DFT results

Task: estimate the Boltzmann equation in r2SCAN result for chalcopyrite ZnSiP2 (space group I-42d) (temperature: 300).
Answer: average lattice thermal conductivity at room temperature (r2SCAN) 27.7 W m-1 K-1, minimum principal component of κ<sub>ph</sub>(300 K) from the BTE at the r²SCAN level 27.57 W m-1 K-1, max-to-min anisotropy ratio of the phonon thermal conductivity at room temperature from r²SCAN BTE calculations 1.01, mean relative phonon linewidth at room temperature (BTE, r2SCAN) 0.62 % and relative coherence contribution to the lattice thermal conductivity at room temperature (BTE, r2SCAN) 0.58 %

Task: estimate the r²SCAN result for orthorhombic Cs<sub>2</sub>Se<sub>3</sub>V (112) (space group Cmcm).
Answer: specific surface energy 0.18 J/m2

Task: estimate the r²SCAN result for tetragonal Ca<sub>3</sub>Cu<sub>5</sub>O<sub>10</sub>Y<sub>2</sub> (space group P4/mmm).
Answer: modulus of rigidity 60 GPa and Young's modulus E 158 GPa

Task: estimate the r²SCAN result for tetragonal BO<sub>4</sub>Sb (space group I4<sub>1</sub>/amd).
Answer: r2SCAN high-frequency relative permittivity 4.15

Task: estimate the r2SCAN+rVV10 result for tetragonal Ca<sub>4</sub>LiNaO<sub>2</sub>Sb<sub>2</sub> (space group P4/mmm).
Answer: ρ<sub>calc</sub> 3.83 g/cc, signed distance to the hull of all other phases (positive above) 34 meV/atom and cohesive energy E<sub>c</sub> 4.20 eV atom⁻¹

Task: estimate the HSE06 result for rhombohedral CaN<sub>3</sub>O<sub>3</sub>Ta<sub>2</sub>Y (space group R3).
Answer: net spin moment 0.00 Bohr magnetons per atom

Task: estimate the r2SCAN+rVV10 result for orthorhombic CaCdEuSb<sub>2</sub> (space group Cmc2<sub>1</sub>) (remark: the magnetic order is undecided).
Answer: net spin moment 1.40 Bohr magnetons per atom

Q: What does r2SCAN+U give for monoclinic Bi<sub>3</sub>Fe<sub>2</sub>GaO<sub>9</sub> (space group Cc)?
A: The bulk modulus K is 112 GPa.

Q: What does r²SCAN give for TiVTc2 (space group Fm-3m)?
A: The ρ<sub>calc</sub> is 8.66 g/cc, the signed distance to the hull of all other phases (positive above) is 6 meV/atom, the cohesive energy E<sub>c</sub> is 5.97 eV atom⁻¹ and the electronic density of states at the Fermi level N(E<sub>F</sub>) is 0.71 per eV per atom.

Task: estimate the Boltzmann equation in PET-MAD, on a structure that the potential relaxed and DFT didn't result for orthorhombic LaMoN<sub>3</sub> (space group Pna2<sub>1</sub>) (temperature: 300).
Answer: coherence fraction κ<sub>C</sub>/κ<sub>L</sub> at room temperature (MLIP, BTE) 8.63 %, four-phonon scattering fraction for heat-carrying phonons at room temperature (BTE, MLIP) 3.9 %, MLIP-BTE mean free path Λ<sub>50</sub> at 50% thermal conductivity accumulation at room temperature 49.5 nm, a-axis lattice thermal conductivity at room temperature (BTE, machine-learned potential) 3.98 W m-1 K-1, MLIP-based phonon thermal conductivity in the b direction at room temperature from Boltzmann transport theory 5.19 W m-1 K-1 and κ<sub>L</sub>,c(300 K) from MLIP + phonon BTE 5.28 W m-1 K-1

Task: estimate the r²SCAN result for Pt7I8Br6 (space group Pnnm).
Answer: formation enthalpy -0.22 eV atom⁻¹

Q: What does r2SCAN+rVV10 give for rhombohedral Bi<sub>4</sub>CuIr<sub>3</sub>Rh<sub>4</sub>Se<sub>8</sub>SnTe<sub>3</sub> (10-11) (space group R3) (remark: may be polar)?
A: The specific surface energy is 1.22 J/m2.

Task: estimate the r2SCAN+rVV10 result for cubic InLiPtZr (space group F-43m).
Answer: ρ<sub>calc</sub> 9.93 g/cc and cohesive energy E<sub>c</sub> 4.96 eV atom⁻¹

Task: estimate the r²SCAN result for CsBa5Ta3Nb3O18 (space group Pmm2).
Answer: atomic volume 13.8 A^3/atom

Measurements on Te (P3121) find a volume of 34.00 Å³/atom (diffraction).
Q: What does r2SCAN+rVV10 give for cubic Te (space group Pm-3m)?
A: The atomic volume is 32.0 A^3/atom.

Q: What does PBEsol give for tetragonal K<sub>2</sub>MgSb (space group P4/nmm)?
A: The modulus of rigidity is 8 GPa and the Young's modulus E is 19 GPa.